DFT results

| formula | space group | case | measured | theory | remark | result |
|---|---|---|---|---|---|---|
| B2 TiRu | - | - | - | PBEsol | - | elastic constant C44 93.81 GPa; Poisson's ratio (Hill average) 0.286; longitudinal speed of sound in a polycrystal 6.684 km/s; transverse speed of sound in a polycrystal 3.658 km/s; elastic Debye temperature 502.5 K |
| K$_{2}$NaCuF$_{6}$ elpasolite | - | - | - | HISS | - | net magnetic moment 0.20 μB/atom |
| Al1 Cl6 V1 | R$\bar{3}$, #148 | - | - | r2SCAN | - | net magnetic moment 0.25 μB/atom |
| Hf2 Pd1 W1 | P4/mmm, #123 | uniaxial strain ε = +4.5% along [110] | - | HSE06 | - | density of states within about 0.2 eV of the Fermi level 0.572 states/eV per atom; mean Fermi velocity 4.936 10⁵ m/s; energy relative to the unstrained cell 21.32 meV/atom; uniaxial stress, positive in tension 8.192 GPa |
| C1 Co2 Fe1 Ga1 | P4/mmm, #123 | - | - | r2SCAN | - | volume 10.6 Å³/atom |
| N4 O2 Ti3 Zr1 | Cm, #8 | - | - | LDA | doubtful | mean electron effective mass 0.70 m_e |
| Sr3Sc2Cu2O5Se2 | I4/mmm | - | - | r2SCAN | - | lattice constant a 4.100 Å; lattice constant c 26.68 Å; density 5.316 g/cm³; mean distance to the nearest neighbour 2.301 Å |
| Ba2 Lu1 O6 P1 | Fm$\bar{3}$m, #225 | biaxial ε$_{∥}$ = +1.6%, (001) plane | - | r2SCAN | - | volume 12.9 Å³/atom |
| Ag2 Ge1 Pb1 S2 Se2 | C2, #5 | - | - | PBEsol | doubtful | mean electronic relative permittivity 11.06; long-wavelength refractive index (mean over directions) 3.325 |
| Ir1 Mo1 Pt1 | I4mm, #107 | - | - | HSE06 | - | calculated band gap 0.00 eV |
| Fr1 I3 Mg1 | P6$_{3}$/mmc, #194 | - | - | PET-MAD-S 1.6+D3(BJ) (machine-learned potential) | - | volume 40.9 Å³/atom |
| ZnZr3N4 | I4/mmm | - | - | MACE-MPA-0 (machine-learned potential) | - | elastic constant C44 108.2 GPa; Poisson's ratio (Hill average) 0.279; longitudinal speed of sound in a polycrystal 7.082 km/s; transverse speed of sound in a polycrystal 3.922 km/s; elastic Debye temperature 572.6 K |
| Hf2 S3 Se3 Ti1 | P1, #1 | at a pressure of 4.5 GPa | - | r²SCAN+D3(BJ) | - | lowest optical phonon at the zone centre (negative if imaginary) 63.36 cm⁻¹ |
| In3 La1 N6 Sc2 | P3m1, #156 | - | - | PBEsol | doubtful | mean electronic relative permittivity 10.49; mean lattice thermal conductivity at 300 K 4.012 W/(m K); lattice thermal conductivity across the c axis at 300 K 4.263 W/(m K); lattice thermal conductivity along the c axis at 300 K 3.510 W/(m K); mean lattice thermal conductivity at 300 K with a single isotope of each element 4.014 W/(m K); long-wavelength refractive index (mean over directions) 3.239 |
| Mg2 Pb5 S5 Se2 | R3m, #160 | - | - | PBEsol | - | elastic constant C33 96.74 GPa; elastic constant C44 46.17 GPa; Poisson's ratio (Hill average) 0.276; longitudinal speed of sound in a polycrystal 3.889 km/s; transverse speed of sound in a polycrystal 2.164 km/s; elastic Debye temperature 248.2 K |
| Al5 Ti1 | C2/m, #12 | - | - | PBEsol | - | volume 16.1 Å³/atom |
| Cd1 Pb2 Se4 Sn1 | R3m, #160 | uniaxial strain ε = +0.8% along [0001] | - | r2SCAN | without LO-TO splitting | highest zone-center phonon frequency 160 cm-1 |
| Al1 Li1 Se2 | I$\bar{4}$2d, #122 | - | Al1 Li1 Se2 (Pna21): band gap = 3.6 eV (powder, optical band gap) | PBEsol | - | calculated band gap 2.91 eV |
| Al2 S3 | C2/m, #12 | (001)-plane biaxial strain: -3%, cell clamped out of plane | unstrained Al2 S3 (α, P61): band gap = 4.1 eV (300 K) | HSE06+D3(BJ) | - | calculated smallest direct gap 3.290 eV; energy relative to the unstrained cell 17.92 meV/atom; mean in-plane stress, positive in tension -4.714 GPa |
| Pb2Hg4Se3S3 | P1 | +1% biaxial strain in the (001) plane | - | PBEsol | - | volume 29.0 Å³/atom |
| Cu3 Li1 Te4 Ti1 | P$\bar{4}$3m, #215 | - | - | WC | - | formation energy -0.43 eV/atom |
| C3 Ge1 Si4 | P$\bar{4}$3m, #215 | biaxial ε$_{∥}$ = +1%, (001) plane | - | LDA | - | volume 12.6 Å³/atom |
| Ca1 Ge1 | Cmcm, #63 | - | - | r²SCAN-L | doubtful | mean Fermi velocity 3.770 10⁵ m/s |
| Zn2Hg2SeS3 | P1 | - | - | r²SCAN+rVV10 | - | calculated band gap 1.17 eV |